Computed values

r²SCAN gives MgPd6Ga (Cmmm) an E$_{form}$ of -0.46 eV per atom. Boltzmann equation in r2SCAN+rVV10 predicts that Sn2Te3 (R-3m) has a proportion of κ$_L$ due to wave-like phonon tunnelling at 300 K (Boltzmann equation, r2SCAN) of 4.23 % and a mode-averaged phonon linewidth normalized by frequency at 300 K in r2SCAN with van der Waals corrections of 1.9 %. r²SCAN gives ZrMo$_2$O$_8$ (C2/c, #15) a calculated density of 4.75 g/cm^3, a formation energy ΔE$_{cp}$ relative to the most competing phases of -9 meV/atom and a cohesive energy of 6.14 eV per atom. Experimentally, it has a density of 4.771 g/cm³ (monoclinic, powder, X-ray density, X-ray diffraction). GGA-PBEsol gives Y$_2$Ni$_2$Sn (Immm, #71) an E$_{form}$ of -0.62 eV per atom. r²SCAN gives CaAl$_2$O$_4$ (Fd-3m, #227) a shear modulus μ of 51 GPa and a Young modulus of 139 GPa. r²SCAN gives CaSc$_4$Rh$_5$ (P4/mmm, #123) a volume of 17.1 Å³/atom. r2SCAN, with independent particles predicts that L12 Ni$_3$Sn (Pm-3m, #221) has an extinction coefficient k of the film at 193 nm of 1.98 and a n$_{film}$(193 nm) of 1.56. HSE gives scheelite CaWO$_4$ a calculated minimum direct energy gap of 5.83 eV, a calculated density of 6.05 g/cm^3 and a formation energy ΔE$_{cp}$ relative to the most competing phases of -115 meV/atom. Experimentally, it has a density of 6.12 g/cm³ (tetragonal, 293 K, X-ray density). r2SCAN+U gives Ca2MnTiO6 (P21/c) a calculated density of 4.32 g/cm^3 and a formation energy ΔE$_{cp}$ relative to the most competing phases of -7 meV/atom. r²SCAN predicts that cristobalite-type BAsO$_4$ has a LTC in the direction of easiest heat flow at 300 K from the phonon Boltzmann equation at the r2SCAN level of 42.59 W m⁻¹ K⁻¹. phonons alone in r2SCAN, at 300 K predicts that YZn$_5$ (P6/mmm, #191) has an electronic mean free path ℓ at T = 300 K from r²SCAN, with any spin–orbit coupling correction included of 9.4 nm and an intrinsic (phonon-limited) resistivity ρ$_e$-ph at T = 300 K (r²SCAN plus SOC correction, if any) of 15.98 μΩ-cm. the bands' velocities (r2SCAN, with PBEsol's spin-orbit correction) predicts that W$_2$AlB$_2$ (P4/mbm, #127) has a plasma frequency (r2SCAN, with any SOC correction) of 4.49 eV. DD-r2SCANH with spin-orbit coupling gives Sr$_3$AlSb$_3$ (Cmce, #64) a calculated E$_{gap}$ of 1.08 eV. Experiment gives Sr3AlSb3 (Cmce) a band gap of 0.7 eV. r2SCAN+rVV10 gives CaGe$_2$O$_3$ (Pnma, #62) a calculated density of 4.04 g/cm^3, a formation energy ΔE$_{cp}$ relative to the most competing phases of 202 meV/atom and a cohesive energy of 5.11 eV per atom. Boltzmann equation in the hybrid HSE06 gives KAsO$_3$ (P2$_1$2$_1$2$_1$, #19) a mean relative phonon linewidth at 300 K (HSE06) of 39.3 %. r²SCAN gives Cu$_2$MgSiSe$_2$S$_2$ (C2, #5) a static dielectric constant of 8.8. HSE gives Sr$_2$MnSbO$_6$ (I4/m, #87) a calculated minimum direct energy gap of 2.76 eV. strained cells' levels (r2SCAN, without spin-orbit coupling) gives MgHg$_3$Te$_4$ (P-43m, #215) a deformation potential constant E$_1$ for electrons of 5.1 eV. HSE gives Ba$_3$MoN$_3$ (P6$_3$/m, #176) a phonon MFP at 50% of cumulative κ$_L$ at 300 K from the HSE06 Boltzmann transport equation of 42.0 nm, a relative weight of the four-phonon channel in the scattering of phonons that carry heat, from HSE06-based Boltzmann transport at 300 K of 11.4 % and a Δκ$_L$/κ$_L$ from natural to isotopically pure composition (HSE06, 300 K) of 0.3 %. AMSET without the carriers' screening of phonons (r2SCAN's bands fitted to HSE06's, with spin-orbit coupling) predicts that 15R-ZnS (R3m) has an AMSET-calculated hole mobility μ$_h$ at 600 K of 8 cm² V⁻¹ s⁻¹, a (S²σ)_max for hole doping (AMSET, T = 600 K) of 10.4 μW/(cm K²), an AMSET-predicted Seebeck coefficient α at n$_h$ = 10¹⁹ cm⁻³ and T = 600 K of 447 uV/K, a ZT_max (p-type, T = 600 K, κ$_{ph}$ assumed) of 0.40, an AMSET-calculated p-type mobility at 600 K along the axis with the second-highest mobility of 9 cm² V⁻¹ s⁻¹ and a Fröhlich scattering rate for holes in the pristine material at 600 K of 185.4 per ps. r2SCANh predicts that NaCrO(AsO$_4$) (C2/c, #15) has a calculated minimum direct energy gap of 0.94 eV, a calculated density of 4.24 g/cm^3 and a formation energy ΔE$_{cp}$ relative to the most competing phases of 30 meV/atom. HSE06+D3 predicts that InSiTe$_3$ (R-3, #148) has a calculated minimum direct energy gap of 1.28 eV, a calculated density of 6.03 g/cm^3 and a formation energy ΔE$_{cp}$ relative to the most competing phases of -60 meV/atom. r²SCAN gives MgNiGa$_4$ (Cmcm, #63) a v$_F$ (rms) of 8.43 10⁵ m/s, an unscreened plasma frequency along a of 6.87 eV, a plasma energy along the b direction of 4.72 eV and a plasma energy along the c direction of 6.07 eV. r²SCAN predicts that Y$_3$U$_2$Ru$_4$ (C2/m, #12) has a magnetic moment of 0.00 μB/atom. r²SCAN gives the (213) face of Cr$_5$B$_3$ (I4/mcm, #140) (spin polarisation off) a vacuum work function of 4.71 eV. In experiments on Cr5B3 (I4/mcm), the work function is 2.74 eV (298 K). r²SCAN predicts that the (001) face of Gd$_7$Ni$_2$Te$_2$ (Imm2, #44) has a surface energy σ of 0.83 J/m2. r²SCAN predicts that NbRu$_6$Al$_5$ (Immm, #71) has a bulk modulus K of 229 GPa. HSE predicts that K$_2$PdS$_2$ (Immm, #71) has a volume of 24.4 Å³/atom. r2SCAN+rVV10 gives In2GeS (P-4m2) a shear modulus μ of 24 GPa and a Young modulus of 63 GPa. r2SCAN+rVV10 gives CsNO$_3$ (Pmmn, #59) a volume of 16.8 Å³/atom. Experiment gives CsNO3 (P31) a volume of 18.00 Å³/atom (diffraction). r²SCAN predicts that the (001) face of In$_2$SiO$_5$ (I4$_1$/amd, #141) has an IP of 7.52 eV. r²SCAN predicts that the (311) surface of Ti6Al2C (Fm-3m) has a surface energy σ of 2.14 J/m2.